Computed values

Experiment gives unstrained GeO2 (rutile, P42/mnm) a band gap of 4.68 eV (10 K, optical absorption). argutite (GeO2) ((001) biaxial strain, ε = +1%) was studied in DFT-r2SCAN, where its calculated smallest direct gap equals 2.244 eV.
As measured, unstrained Ba2ZrTiO6 (alloy, Pm-3m) has a band gap of 3.3 eV (diffuse reflectance). Ba2ZrTiO6 (space group P4/mmm) (+1.5% shear strain between [001] and [100]) was studied in DFT-PBEsol, where its calculated band gap equals 2.24 eV.